Calculated properties

At the r2SCAN+U+rVV10 level, the (111) surface of Rb2LiMoCl6 (space group Fm-3m) (remark: may be polar) shows a specific surface energy of 0.46 J/m2.
At the r2SCAN level, the (10-1) surface of Sr2Cu2HfS5 (space group C2/m) shows a specific surface energy of 0.35 J/m2.
At the optB86b-vdW level, Bi2O2Se (space group I4/mmm) shows a formation energy per atom of -1.08 eV per atom. Experimentally, Bi2O2Se (I4/mmm) has a formation enthalpy of -437.7 kJ/mol (298 K, temperature dependence of measured decomposition pressure).
According to r2SCANh, ordered Mg1.875Cd0.125C (space group #216) has a calculated band gap of 1.67 eV.
At the r2SCAN level, the V_{Pd}^{0} defect in CaSc5Pd6 (space group #65) (Pd-rich chemical potentials) shows a defect formation enthalpy ΔH_f of 1.90 eV.
At the r2SCAN level, Mg17Zn9MoO27 (space group R3m) shows a calculated band gap of 0.00 eV.
According to r2SCAN+U, Li4Cr5Ti3O16 (space group #8) has an average volume per atom of 9.9 Å3/atom.
According to r2SCAN+D4, ScTe3 (space group #63) has an elastic shear modulus of 21 GPa and an elastic modulus of 54 GPa.
At the r2SCAN level, a Ti3MoAl2(11-20) slab (space group #164) shows a specific surface energy of 2.31 J/m2.
According to r2SCAN, the V_{O}^{0} defect in IrTaO4 (space group #109) has a net magnetic moment of the vacancy supercell relative to the pristine supercell of 0.00 μB.
At the r2SCAN level, the (10-10) surface of TbRhSn (space group P-62m) shows a specific surface energy of 1.39 J/m2.
According to r2SCAN, a VFe2B4(112) slab (space group #71) (remark: on (112), O next to V, H to B and Fe) has a final-state energy for H2O dissociation onto adjacent sites (r2SCAN) of -0.47 eV.
At the G0W0 from r2SCAN level, zinc-blende InP (space group F-43m) (start: r²SCAN) shows a G0W0-corrected r2SCAN minimum direct band gap of 1.45 eV and a G₀W₀/r²SCAN gap difference E_g(direct) − E_g(fundamental) of 0.00 eV. Measurements on InP (F-43m) find a band gap of 1.35 eV (cubic (-43m)).
At the r2SCAN level, an IrIn6(001) slab (space group #123) (remark: perhaps lowered by a distortion) shows a specific surface energy of 0.42 J/m2.
At the HSE06 level, Ca2HfO4 (space group Pbam) shows a calculated smallest direct band-gap energy E_g,dir of 5.48 eV, a ρ of 5.82 g/cc and an E_hull (compound itself excluded from the hull) of 0 meV per atom.
According to r2SCAN, the (101) face of CrO2 (chromium(IV) oxide) (space group #62) has an E_ad of H using r²SCAN of -1.799 eV.